Computed values

* LuTaN2O in Ima2, no. 46: DFT-PBEsol (remark: without LO-TO splitting) maximum zone-center phonon frequency (no LO-TO splitting) 911 1/cm
* Ca2AuBi in Fm-3m, no. 225, -2.25% (001) biaxial strain: SOGGA (remark: without LO-TO splitting) maximum zone-center phonon frequency (no LO-TO splitting) 192 1/cm
* Al3Ga2PAs4 in Imm2: DFT-PBEsol (remark: without LO-TO splitting) maximum zone-center phonon frequency (no LO-TO splitting) 415 1/cm
* CaPtCuGe2 in I-4m2, no. 119: DFT-PBEsol (remark: without LO-TO splitting) maximum zone-center phonon frequency (no LO-TO splitting) 245 1/cm
* ordered Al0.6Ga0.4As in R3m, no. 160: GFN1-xTB (tight binding) (remark: without LO-TO splitting) maximum zone-center phonon frequency (no LO-TO splitting) 358 1/cm
* Sr3In2SnGe in Imm2, no. 44, using the Sr3Al2SnGe cell parameters: DFT-PBEsol (remark: without LO-TO splitting) maximum zone-center phonon frequency (no LO-TO splitting) 221 1/cm
* TlGa2AlAs4 in I-42m, no. 121: DFT (r2SCAN) (remark: without LO-TO splitting) maximum zone-center phonon frequency (no LO-TO splitting) 370 1/cm
* InGaB2Sb4 in Amm2, no. 38: PET-MAD-S 1.6 (machine-learned potential) (remark: without LO-TO splitting) maximum zone-center phonon frequency (no LO-TO splitting) 524 1/cm
* In2GaAl2N5 in I-4m2, no. 119: DFT (r2SCAN) (remark: without LO-TO splitting) maximum zone-center phonon frequency (no LO-TO splitting) 737 1/cm
* Ba3NP in P6_3/mmc, no. 194: HISS (remark: without LO-TO splitting) maximum zone-center phonon frequency (no LO-TO splitting) 497 1/cm
* PdAu3Zn4 in P4/mmm, no. 123: hybrid DFT (HSE06) (remark: without LO-TO splitting) maximum zone-center phonon frequency (no LO-TO splitting) 178 1/cm
* FePd2Cu in P4/mmm, no. 123, +0.75% [001] uniaxial strain: DFT (r2SCAN) (remark: without LO-TO splitting) maximum zone-center phonon frequency (no LO-TO splitting) 252 1/cm
* Fe2B in C2/m: DFT-PBEsol (remark: without LO-TO splitting) maximum zone-center phonon frequency (no LO-TO splitting) 703 1/cm
* Ag2LaYSe4 in P2/m, no. 10: DFT (r2SCAN) (remark: without LO-TO splitting) maximum zone-center phonon frequency (no LO-TO splitting) 186 1/cm
* SrCuSn in P63/mmc: hybrid DFT (HSE06) (remark: without LO-TO splitting) maximum zone-center phonon frequency (no LO-TO splitting) 193 1/cm
* NbPt in Amm2: DFT-PBEsol (remark: without LO-TO splitting) maximum zone-center phonon frequency (no LO-TO splitting) 223 1/cm
* BaSiTe3 in P-1: MACE-MPA-0 (machine-learned potential) (remark: without LO-TO splitting) maximum zone-center phonon frequency (no LO-TO splitting) 353 1/cm
* TiTaMoAl in F-43m, no. 216: DFT (r2SCAN) (remark: without LO-TO splitting) maximum zone-center phonon frequency (no LO-TO splitting) 332 1/cm
* La6Sb3Se2S in C2/m, no. 12, -3% [010] uniaxial strain: DFT (r2SCAN) (remark: without LO-TO splitting) maximum zone-center phonon frequency (no LO-TO splitting) 199 1/cm
* Ba2GaTaO6 in Fm-3m, no. 225: PET-OMAD-S (machine-learned potential) (remark: without LO-TO splitting) maximum zone-center phonon frequency (no LO-TO splitting) 774 1/cm
* W2N in P6_3/mmc, no. 194: DFT (r2SCAN) (remark: without LO-TO splitting) maximum zone-center phonon frequency (no LO-TO splitting) 575 1/cm
* In2O3 in P6_3/mmc, no. 194, P = 4 GPa: DFT (r2SCAN) (remark: without LO-TO splitting) maximum zone-center phonon frequency (no LO-TO splitting) 636 1/cm; vs observed: In2O3 (cubic bixbyite, Ia-3) at ambient pressure: highest zone-centre phonon 636.2 cm⁻¹ (single crystal, 10 K, Raman spectroscopy)
* MnCoNiMg in F-43m, no. 216: DFT-PBEsol (remark: without LO-TO splitting) maximum zone-center phonon frequency (no LO-TO splitting) 357 1/cm
* HgPbS2 in P-4m2, at 1.5 GPa: hybrid DFT (HSE06) (remark: without LO-TO splitting) maximum zone-center phonon frequency (no LO-TO splitting) 266 1/cm
* β-V2O5, ε_biax = +2.4% in the (001) plane, all other strains zero: rVV10 (remark: without LO-TO splitting) maximum zone-center phonon frequency (no LO-TO splitting) 1037 1/cm; vs observed: unstrained V2O5 (P21/m): highest zone-centre phonon 1017 cm⁻¹ (powder, Raman spectroscopy)
* B1 CaTe: DFT-PBEsol (remark: without LO-TO splitting) maximum zone-center phonon frequency (no LO-TO splitting) 162 1/cm
* Pd2PtAu in P4/mmm, no. 123: DFT-PBEsol (remark: without LO-TO splitting) maximum zone-center phonon frequency (no LO-TO splitting) 204 1/cm
* Al3AsSb2 in P3m1, no. 156, P = 1 GPa: DFT (r2SCAN) (remark: without LO-TO splitting) maximum zone-center phonon frequency (no LO-TO splitting) 368 1/cm
* ZrO2 in Pca21: DFT-PBEsol (remark: without LO-TO splitting) maximum zone-center phonon frequency (no LO-TO splitting) 711 1/cm; vs observed: ZrO2 (monoclinic, P21/c): highest zone-centre phonon 757 cm⁻¹ (highest Raman-active mode, Raman spectroscopy)
* CsRbSrS2O8 in R3m, no. 160: DFT-PBEsol (remark: without LO-TO splitting) maximum zone-center phonon frequency (no LO-TO splitting) 1137 1/cm
* Mg2Pb2SnS5 in R3m, +2.4% uniaxial strain along [0001]: MACE-MPA-0 (machine-learned potential) (remark: without LO-TO splitting) maximum zone-center phonon frequency (no LO-TO splitting) 290 1/cm
* PdSnTe4 in C2/m, no. 12, using the PdSnSe4 cell parameters: rev-vdW-DF2 (remark: without LO-TO splitting) maximum zone-center phonon frequency (no LO-TO splitting) 222 1/cm